At the DFT (PBE) level, Sn₄SrCs₂ (P6₃mc, No. 186) shows a cell volume per atom of 41 A^3/atom.
According to DFT-LDA, Ag₃PO₄ (Cm, No. 8) has a crystal density of 6.67 g/cm3 and a Fermi-level density of states of 0.02 per eV per atom. In the lab, Ag3PO4 (cubic, P-43n) shows a density of 6.37 g/cm³ (298 K).
At the r2SCAN+rVV10 level, FeMnTe₂ (Pna2₁, No. 33) shows a magnetization M of 0.2 μB/atom.
According to PBE+U, MoFeO₄F (C2/c, No. 15) has a maximum magnetic moment on an individual atom of 3.95 μ_B, a net magnetization of 0.00 T and an energy gain of the FM state over the most stable alternative spin configuration of -83 meV per magnetic atom.
At the DFT (PBE) level, Sr2CoH5 (P4/nmm) shows an E_form of -0.5 eV per atom.
At the r2SCAN meta-GGA level, Hf₂SrBaO₆ (Pmc2₁, No. 26) shows an E_form of -3.6 eV per atom.
At the PBEsol, at 300 K with vibrations level, pretulite (ScPO₄) shows an atomic volume at room temperature with phonon contributions (PBEsol) of 10.54 A^3/atom. Experiment gives it a volume of 10.50 Å³/atom (diffraction).
At the r2SCAN meta-GGA level, NiVTi (Cmcm, No. 63) shows a crystal density of 6.43 g/cm3, a signed distance to the hull of all other phases (positive above) of 48 meV atom⁻¹, a cohesive energy Ec of 4.89 eV per atom and a Fermi-level density of states of 1.13 per eV per atom.
At the r2SCAN meta-GGA level, GaCoHf (P6̄2m, No. 189) (nonmagnetic calculation) shows a modulus of elasticity in shear of 71 GPa and a modulus of elasticity in tension of 186 GPa.
At the r2SCAN+rVV10 level, RuOI₂ (Immm, No. 71) shows an E_form of -0.5 eV per atom.
According to r2SCAN+U, Eu2PBr2 (P-3m1) has a total-energy difference between valence configurations (trivalent minus divalent) of 0.39 eV per ion and a relative volume decrease for the 2+ → 3+ valence transition of 10.7 %.
At the r2SCAN+D4 level, AlSbI₆ (C2/m, No. 12) shows a crystal density of 4.32 g/cm3 and a signed distance to the hull of all other phases (positive above) of 2 meV atom⁻¹. When AlSbI6 (monoclinic) is measured, the density is 4.39 g/cm³ (calculated from X-ray cell).